Simulation summary

crystal	symmetry	case	theory	result	lab value
CPRu2Y	C2/c, monoclinic	La-on-Y substitution, on 1 of 6 sublattice sites	DFT (r2SCAN)	lattice parameter along the a axis 3.812 Å; lattice parameter b 10.97 Å; c-axis length 7.051 Å; average of the 4 shortest interatomic distances from the doping site 2.716 Å; change in average atomic volume 1.212 %	-
MgSe2	C2/m, monoclinic	-	DFT (PBEsol)	lattice parameter along the a axis 6.752 Å; lattice parameter b 4.422 Å; c-axis length 5.341 Å; volumetric mass density 4.168 g/cm^3; mean nearest-neighbour distance 2.507 Å; β angle of the conventional unit cell 114.4 degrees	-
CMo2	P-31m, trigonal	Fe-on-Mo substitution, on 1 of 18 sublattice sites	DFT (r2SCAN)	lattice parameter along the a axis 5.199 Å; c-axis length 4.744 Å; average of the 3 shortest interatomic distances from the doping site 2.044 Å; change in average atomic volume -0.780 %	-
Ta5VPt2	P-4m2	Cu substituting for Pt, 1 in 8	DFT (r2SCAN)	lattice parameter along the a axis 5.127 Å; c-axis length 5.063 Å; average of the 12 shortest interatomic distances from the doping site 2.823 Å; change in average atomic volume -0.566 %	-
MnPd5S	P4/mmm, tetragonal	vanadium-on-Mn substitution, on 1 of 4 sublattice sites	DFT (r2SCAN)	lattice parameter along the a axis 3.941 Å; c-axis length 6.838 Å; average of the 12 shortest interatomic distances from the doping site 2.758 Å; change in average atomic volume -0.069 %	-
AgO3Te	P2_1/m, monoclinic	Cd-on-Ag substitution (6-fold site), on 1 of 8 sublattice sites	DFT (r2SCAN)	lattice parameter along the a axis 5.457 Å; lattice parameter b 7.481 Å; c-axis length 6.928 Å; average of the 6 shortest interatomic distances from the doping site 2.407 Å; change in average atomic volume -0.043 %	-
Al5CoCu3	C2, monoclinic	Pb-on-Al substitution (next to 4 Cu), on 1 of 20 sublattice sites	DFT (PBEsol)	lattice parameter along the a axis 5.656 Å; lattice parameter b 5.663 Å; c-axis length 9.041 Å; average of the 4 shortest interatomic distances from the doping site 2.545 Å; change in average atomic volume 1.973 %	-
Se3SiTl2	P-1, triclinic	-	DFT (r2SCAN)	lattice parameter along the a axis 6.983 Å; lattice parameter b 6.987 Å; c-axis length 8.787 Å	a = 6.875, b = 6.866, c = 8.731 Å (X-ray diffraction, on the paper's own axes)